DFT results

compound & symmetry & system & experimental value & functional & V/N [Å^3/atom] \\
\hline
tetragonal ordered In0.5Al0.5N & I-42d & - & - & DFT (PBEsol) & 12.7 \\
monoclinic ordered Hf0.25Ti0.75N & C2/m & - & - & GFN1-xTB (tight binding) & 9.4 \\
InNbO4 & Cmmm & - & InNbO4 (P2/c): volume = 11.96 Å³/atom (diffraction) & DFT (PBEsol) & 12.3 \\
orthorhombic Sn & Cmcm & - & Sn (I41/amd): volume = 27.05 Å³/atom (diffraction) & PET-OMAD-S (machine-learned potential) & 37.6 \\
cubic F6VZr & Fm-3m & - & volume = 16.74 Å³/atom (diffraction) & PET-OMat-S (machine-learned potential) & 17.7 \\
AgTe & Fm-3m & - & AgTe (Pnma): volume = 25.74 Å³/atom (diffraction) & DFT (PBE) & 25.0 \\
monoclinic AsBiO4Y4 & C2/m & uniaxial strain ∥ [010]: -4.5% & - & MS2 & 18.7 \\
wurtzite GaN & - & under an applied pressure of 10 GPa & GaN (P63mc) at ambient pressure: volume = 11.52 Å³/atom (diffraction) & DFT-LDA & 11.0 \\